LaNi2Ge2 (I4/mmm)
functional: MACE-MPA-0 (machine-learned potential)
cell volume per atom: 17.5 A^3/atom

RhSiS (P21/c)
functional: SCAN
cell volume per atom: 15.4 A^3/atom

α-AgGaO2 (R-3m)
functional: BLYP
cell volume per atom: 13.1 A^3/atom
experiment: AgGaO2 (Pna21): volume = 13.59 Å³/atom (293 K, diffraction)

Pd₈Ni₃Pt intermetallic (P1, triclinic), -1.6% uniaxial strain along [100]
functional: PET-OMat-S (machine-learned potential)
cell volume per atom: 14.3 A^3/atom

sodium indium phosphide (NaInP) (P1̄, triclinic)
functional: PBEsol
cell volume per atom: 23.6 A^3/atom

ordered Cd₀.₇₅Zn₀.₂₅S₀.₂₅Se₀.₇₅ (P3m1, trigonal), +0.75% uniaxial strain along [1-100]
functional: PBEsol
cell volume per atom: 25.9 A^3/atom

ordered Sn₁.₅Si₁.₅Pb (P3m1, trigonal)
functional: PBEsol
cell volume per atom: 30.0 A^3/atom

ordered SrSi₀.₅Ge₀.₅H₆ (R3̄m, rhombohedral), +2.4% biaxial strain in the (0001) plane
functional: SOGGA
cell volume per atom: 10.1 A^3/atom

GaCdSbSe (R3m, rhombohedral)
functional: PET-OMat-S (machine-learned potential)
cell volume per atom: 30.0 A^3/atom

Ag₃Sn intermetallic (P6₃/mmc, hexagonal)
functional: PET-OMat-S (machine-learned potential)
cell volume per atom: 19.5 A^3/atom
experiment: Ag3Sn (Pmmn): volume = 18.49 Å³/atom (diffraction)

TlSe-type InGaSe2 (I4/mcm), at 0.5 GPa
functional: r2SCAN
cell volume per atom: 25.7 A^3/atom

Mo₂NbW₅ intermetallic (Cmmm, orthorhombic)
functional: PBEsol
cell volume per atom: 15.8 A^3/atom

Nb2Mo5W5 (P2/c), +0.5% biaxial strain in the (001) plane
functional: r2SCAN
cell volume per atom: 16.2 A^3/atom

CrCdO6I (P-31c), spins alternating (0001) planes
functional: PBEsol
cell volume per atom: 12.1 A^3/atom

Sc₃Sn intermetallic (Pm3̄m, cubic)
functional: HSEsol
cell volume per atom: 22.4 A^3/atom

tin silicide (Sn₄Si₃) (R3m, rhombohedral), -1% biaxial strain in the (0001) plane
functional: PBEsol
cell volume per atom: 27.6 A^3/atom

Hf₃Ta₂Co₂ intermetallic (C2/m, monoclinic), at 8 GPa
functional: r2SCAN
cell volume per atom: 16.6 A^3/atom

TaCr6Ge6 (P6/mmm)
functional: SOGGA
cell volume per atom: 13.2 A^3/atom

BaMgAg₂Al intermetallic (C2, monoclinic)
functional: r2SCAN
cell volume per atom: 25.1 A^3/atom

Mn8Sn (I4/mmm), +2% uniaxial strain along [001]
functional: HSE06
cell volume per atom: 11.4 A^3/atom

yttrium scandium aluminum nitride (YSc₂Al₂N₅) (C2/m, monoclinic), -0.5% biaxial strain in the (001) plane
functional: PBEsol
cell volume per atom: 10.7 A^3/atom

In₂Ni₂Rh₄BC (I4/mmm, tetragonal)
functional: PET-OMat-S (machine-learned potential)
cell volume per atom: 13.3 A^3/atom

lanthanum copper selenide (La₂Cu₂Se₅) (P4₂/m, tetragonal)
functional: r2SCAN
cell volume per atom: 25.4 A^3/atom

rubidium iron fluoride (RbFeF₆) (R3̄m, rhombohedral)
functional: r2SCAN
cell volume per atom: 15.0 A^3/atom